Calculations on rock-salt TaC [Fm-3m] with GGA-PBEsol yield a volume of 11.0 Å³ per atom. As measured, it has a volume of 11.04 Å³/atom (diffraction).

With GGA-PBEsol, we obtain for NiCu [#221] a volume of 10.8 Å³ per atom.

Calculations on CrAl3 [I4/mmm] (+1% uniaxial strain along [001]) with GGA-PBEsol (remark: not the ground state) yield a volume of 14.4 Å³ per atom.

Calculations on Sc3PtCu2 [#123] with GGA-PBEsol yield a volume of 16.8 Å³ per atom.

Calculations on MoWCoNi2Si4 [#5] (C2 order with 0% unlike pairs) with r2SCAN+rVV10 yield a volume of 13.8 Å³ per atom.

With HISS, we obtain for TiSiC2 [#115] a volume of 11.5 Å³ per atom.

Calculations on SnPb5S2Se4 [#12] with GGA-PBEsol yield a volume of 27.1 Å³ per atom.

Calculations on Mn3Fe2Ni2 [#44] with MEAM (force field) yield a volume of 11.9 Å³ per atom.

With r²SCAN, we obtain for W2Mo2CrN5 [#156] (-1.5% uniaxial strain along [0001]) a volume of 9.7 Å³ per atom.

With r2SCAN+D3(BJ), we obtain for CuAgC8As6 [#8] a volume of 15.4 Å³ per atom.

With PET-OMat-S (machine-learned potential), we obtain for NaMg2AlSeS3 [#8] (+2% biaxial strain in the (010) plane) a volume of 24.6 Å³ per atom.

Calculations on CCl4 [#36] with rev-vdW-DF2 yield a volume of 25.6 Å³ per atom.

Calculations on gamma-SeO2 with r2SCAN+D3(BJ) yield a volume of 14.0 Å³ per atom. Measurements on SeO2 (P42/mbc) find a volume of 14.58 Å³/atom (139 K, diffraction).

Calculations on AgCuZnSnTe4 [#39] with r²SCAN yield a volume of 30.4 Å³ per atom.

With GGA-PBEsol, we obtain for Rb2LiCrH6 [#164] a volume of 14.8 Å³ per atom.

With GGA-PBEsol, we obtain for Fe7Co [#139] a volume of 10.9 Å³ per atom.

Calculations on PbZrS3 [#221] with AFQMC yield a volume of 24.3 Å³ per atom. In the lab, PbZrS3 (Pnma) shows a volume of 23.63 Å³/atom (diffraction).

Calculations on Pu2O2S [P-3m1] with optPBE-vdW yield a volume of 17.4 Å³ per atom. Experimentally, it has a volume of 18.13 Å³/atom (diffraction).

Calculations on Cd2AlNS2 [#36] with HSE yield a volume of 19.2 Å³ per atom.

With PET-OMAD-S+D3(BJ) (machine-learned potential), we obtain for C6H10N22O4 [#2] (at 3 GPa) a volume of 8.4 Å³ per atom. When C6H10N22O4 (P-1) at ambient pressure is measured, the volume is 10.11 Å³/atom (173 K, diffraction).

With r²SCAN, we obtain for CsRbK2Pt2Te4 [C2] (+0.5% biaxial strain in the (010) plane) a volume of 35.4 Å³ per atom.

With BEEF-vdW, we obtain for CrGeAl2 [#139] a volume of 14.8 Å³ per atom.

With GGA-PBEsol, we obtain for Mo2ZnO4 [#227] (+1.5% uniaxial strain along [110]) a volume of 10.9 Å³ per atom.

Calculations on RbVCl6 [#12] with HSE yield a volume of 31.6 Å³ per atom.